Crystal & Symmetry & System & experiment & Functional & Remark & Average electron effective mass [mₑ] \\
\hline
In$_{5}$Ga$_{3}$Se$_{5}$S$_{3}$ & Pm & (001) biaxial strain, ε = +2% & - & r2SCAN+D3(BJ) & - & 0.14 \\
MgCdZn$_{2}$Te$_{4}$ & Pm & - & - & DFT-PBE & - & 0.10 \\
LiGaBr$_{4}$ & Cmmm & - & - & DFT-r2SCAN & - & 0.31 \\
15R-SiC & - & (0001) biaxial strain, ε = -1.2% & unstrained SiC (15R, R3m): electron mass = 1 m_e & revTPSS & - & 0.34 \\
Al$_{6}$Se$_{5}$S & - & isolated sheet & - & GLLB-SC & doubtful & 0.60 \\
TiO$_{2}$ & P6$_{2}$22 & - & TiO2 (anatase, I41/amd): electron mass = 1 m_e (approximate) & rSCAN & - & 1.22 \\
Cs$_{2}$CuBiF$_{6}$ & Fm$\bar{3}$m & - & - & WC & - & 0.81 \\
Mg$_{2}$CdSn$_{5}$O$_{8}$ & Pm & - & - & DFT-r2SCAN & doubtful: the gap is so narrow that the bands may be inverted & 0.47 \\
Al$_{2}$TeSe & R3m & - & - & LDA (VWN) & - & 0.34 \\
MgAl$_{2}$SnO$_{6}$ & R32 & P = 8 GPa & - & DFT-PBEsol & - & 0.33 \\
Cd$_{4}$S$_{2}$SeTe & Cm & (001) biaxial strain, ε = -3% & - & MS2 & - & 0.11 \\
Zn$_{4}$Ta$_{2}$O$_{9}$ & P$\bar{3}$c1 & (0001) biaxial strain, ε = -1.5% & - & DFT (LDA) & - & 0.57 \\
LaLuAl$_{2}$O$_{6}$ & I$\bar{4}$2m & +3.6% uniaxial strain parallel to [001] & - & PBE+D3(BJ) & - & 0.74 \\
W$_{3}$MoTe$_{8}$ & P$\bar{6}$m2 & -2.4% uniaxial strain parallel to [11$\bar{2}$0] & - & DFT-PBE & - & 0.49 \\
ferroelectric LiNbO$_{3}$ & R3c & under biaxial strain of +3% in the (11$\bar{2}$0) plane, other dimensions fixed & - & GLLB-SC & - & 1.51 \\
InAl$_{3}$O$_{6}$ & Cm & at the lattice parameters of InGa$_{3}$O$_{6}$ & - & RPBE & - & 0.31 \\
Al$_{2}$Ga$_{2}$P$_{3}$As & Pm & P = 0.5 GPa & - & DFT-PBEsol & doubtful & 0.30 \\
LaYHf2O7 & Imma & -0.5% biaxial strain in the (100) plane & - & DFT-PBEsol & - & 0.67 \\
Y$_{2}$Ge$_{2}$O$_{5}$ & P$\bar{3}$m1 & - & - & DFT-PBE & - & 0.41 \\
Ga3TeSeS & - & sheet, +1.5% biaxial strain in its plane & - & GLLB-SC & - & 0.21 \\
Sc$_{2}$InGaSe$_{6}$ & R3 & (0001) biaxial strain, ε = -2% & - & DFT-PBE & doubtful: the gap is so narrow that the bands may be inverted & 0.48 \\
Ge$_{2}$BiSb$_{3}$S$_{8}$ & R3m & - & - & rev-vdW-DF2 & doubtful: the gap is so narrow that the bands may be inverted & 0.63 \\
ScAlN2 & R-3m & +3.6% biaxial strain in the (10-10) plane, other dimensions held & - & DFT-PBE & - & 0.38 \\
8H-ZnS & P6$_{3}$mc & - & ZnS (F-43m): electron mass = 0.2 m_e (infrared cyclotron resonance in pulsed fields) & DFT-PBEsol & - & 0.17 \\
Sc$_{3}$Ga$_{2}$AlN$_{6}$ & Cm & P = 4 GPa & - & r2SCAN+D3(BJ) & - & 0.76 \\
LiNbO$_{2}$ & P6$_{3}$/mmc & (11$\bar{2}$0) biaxial strain, ε = +2% & - & optB88-vdW & - & 1.42 \\
NbOBr3 & C2/m & on the lattice of PaOBr3 & - & r2SCAN+D3(BJ) & doubtful & 4.14 \\
calcite-type GaBO$_{3}$ & - & -1.5% [1$\bar{1}$00] uniaxial strain, lateral dimensions fixed & - & DFT (LDA) & - & 0.65 \\
HfTiO$_{4}$ & Pmmm & - & - & LAK & doubtful & 0.95 \\
Mg$_{2}$ZnO$_{3}$ & P$\bar{3}$m1 & +3% [0001] uniaxial strain, lateral dimensions fixed & - & revPBE+D3(BJ) & - & 0.30 \\
SrCaTi$_{2}$O$_{6}$ & Imm2 & - & - & DFT-PBE & - & 0.76 \\
AlBN$_{2}$ & Pmm2 & P = 3 GPa & - & DFT-r2SCAN & - & 0.49 \\